Computed values

crystal; space group; system; expt.; theory; remark; result
Cd₅SSe₂Te₂; Imm2, #44; -; -; DFT (PBEsol); doubtful; average DOS within approximately ±0.2 eV of the Fermi level 0.210 states/eV per atom
demicheleite-(Br) (BiSBr); Pnma; +3.6% uniaxial strain along [010], other dimensions held; -; r2SCAN+D3(BJ); -; "average nearest-neighbour interatomic distance 2.740 Å; shortest S–X distance (X in the first shell) 2.591 Å; longest S bond length in the first coordination shell 2.757 Å"
zinc blende InP; F4̄3m, #216; biaxially strained by +2% in the (001) plane; unstrained InP (zincblende, F-43m): band gap 1.42 eV (0 K); r2SCAN+SOC; -; calculated E_g (direct) 0.637 eV
FeNi2; I4/mmm; -; -; LAK; doubtful: it includes the strain energy of another functional's geometry; E − E(Cmmm) 51.31 meV per atom
TiTaVSi₆; P2, #3; ε_[010] = +2%, uniaxial; -; DFT (PBEsol); -; volume per atom 13.8 Å3/atom
InGa₃P₄; R3m, #160; -; -; PET-OMAD-S (machine-learned potential); -; volume per atom 21.4 Å3/atom
Ru₅Pt₃; P6̄m2, #187; biaxially strained by +1.6% in the (0001) plane; -; r2SCAN meta-GGA; -; "average DOS within approximately ±0.2 eV of the Fermi level 1.125 states/eV per atom; strain energy 11.95 meV per atom; direction-averaged in-plane stress σ_ip (positive for tension) 8.081 GPa"
SiGeC2; P-6m2; -2.25% biaxial strain in the (10-10) plane; -; vdW-DF-C09; -; calculated energy gap 1.14 eV
VSnSe₄; -; sheet, strained +0.8% along both in-plane axes; -; DFT (PBEsol); doubtful; "average DOS within approximately ±0.2 eV of the Fermi level 0.466 states/eV per atom; spin polarization ratio near the Fermi energy 48.43 %; largest local spin magnetic moment μ_spin 0.848 μ_B"
IrPtSi₂; Pmn2₁, #31; ε_[100] = +1%, uniaxial; -; r2SCAN meta-GGA; -; "average DOS within approximately ±0.2 eV of the Fermi level 0.123 states/eV per atom; strain energy 1.081 meV per atom; uniaxial stress σ (positive in tension) 2.382 GPa"
Ag2FCl; P4/mmm; -; -; LAK; -; volume per atom 19.2 Å3/atom
VSnS₄; P3m1, #156; ferromagnetic (0001) planes stacked antiferromagnetically; -; PBE+D3(BJ); -; volume per atom 19.8 Å3/atom
GaAlSe₃; C2/m, #12; P = 2 GPa; -; DFT (PBE); -; volume per atom 22.3 Å3/atom
MgGeO₂; Cmc2₁, #36; -; -; rev-vdW-DF2; -; average electron effective mass 0.42 m_0
LiCdSn; P63/mmc; on the lattice of LiAuSn; -; r2SCAN meta-GGA; -; average DOS within approximately ±0.2 eV of the Fermi level 0.357 states/eV per atom
tetragonal perovskite PbTiO₃; -; biaxially strained by -1.2% in the (100) plane; unstrained PbTiO3 (P4mm): volume 12.68 Å³/atom (298 K, diffraction); DFT (PBE); -; volume per atom 13.8 Å3/atom
LaCeBr6; P-6; -1% uniaxial strain along [11-20]; -; PBE+D3(BJ)+U; -; magnetic moment per atom 0.12 Bohr magnetons per atom
InTaO4; P-4m2; on the lattice of TiTaO4; -; DFT (PBEsol); -; calculated energy gap 2.55 eV
InNa3O2; Pmmm; -; -; DFT (PBE); -; volume per atom 18.0 Å3/atom
Zr4Co7Ge6; Im-3m; +1% uniaxial strain along [001], other dimensions held; -; r2SCAN meta-GGA; -; calculated energy gap 0.00 eV
BiVS₄; P2/m, #10; ε_[010] = +1.5%, uniaxial; -; PBE+D3(BJ); doubtful: the average over energy may be far from the value at the Fermi level itself, and can even change the other way; average DOS within approximately ±0.2 eV of the Fermi level 0.360 states/eV per atom
Ag₂In₂SeTe₃; Pm, #6; 50% unlike-species pairs, Pm ordering; -; r2SCAN+rVV10; -; calculated energy gap 0.00 eV
Ga₃AlP₂Sb₂; I2₁2₁2₁, #24; -; -; PET-OMat-S (machine-learned potential); -; "arithmetic mean of the Voigt and Reuss shear moduli 35.55 GPa; Hill Young's modulus E_H 88.38 GPa; maximum phonon frequency at Γ (simulation cell) 366.8 cm⁻¹; E − E(Pmm2 ordering) -0.170 meV per atom"
SbF₃; Pm3̄m, #221; -; -; DFT (PBE); -; wavenumber of the lowest-lying optical phonon at the Brillouin zone centre (negative if imaginary) -252.0 cm⁻¹